Calculated properties

Sr2LaGaO5 (Fmmm, orthorhombic)
functional: an estimate of Ce³⁺'s light (r²SCAN+U ΔSCF and a learned potential's force constants, scaled to measurement)
estimated E_em (Ce³⁺, 5d→4f): 2.19 eV

Ti7Sn4 (R-3m, rhombohedral)
functional: r²SCAN+rVV10
bulk modulus: 108 GPa

Ge(TeO3)2 (P21/c, monoclinic)
functional: HSE06
theoretical E_g^dir: 5.45 eV

wolframite-type manganese(II) molybdate
functional: r2SCAN
ΔH_f: -2.16 eV/atom
experiment: MnMoO4 (C2/m): formation enthalpy = -1190 kJ/mol (298 K, thermochemical tables)

Hf24MnSi15 (Imm2)
functional: PBEsol
density: 11.23 g cm⁻³
energy relative to the most stable decomposition products: 35 meV/atom
electronic density of states at the Fermi level N(E_F): 0.68 per eV per atom

LiPtBi (F-43m, cubic)
functional: r2SCAN
ΔH_f: -0.47 eV/atom

Ta6S (P-1, triclinic)
functional: r²SCAN+rVV10
ΔH_f: -0.33 eV/atom

HfTaC2 (I41/amd, tetragonal)
functional: r2SCAN
bulk modulus: 293 GPa

Fe3Al3Sn2 (P-1)
functional: r2SCAN
magnetic moment per atom: 0.00 Bohr magnetons per atom

La3Zr5N8 (R-3m, rhombohedral)
functional: r2SCAN
atomic volume: 14.0 Å^3/atom

spinel ZnIn2O4 (Fd-3m)
functional: DD-r²SCANH with spin-orbit coupling
E_g^dir − E_g (DD-r2SCANH): 0.02 eV

TaAl3 (C2/m), (001) surface, slab: large
functional: r2SCAN
energy of hydrogen adsorption with the regularized-restored SCAN (r²SCAN) functional: 0.19 eV
ΔE_OH* (r2SCAN): -1.034 eV
difference in adsorption energy (H minus OH) at the r2SCAN level: 1.22 eV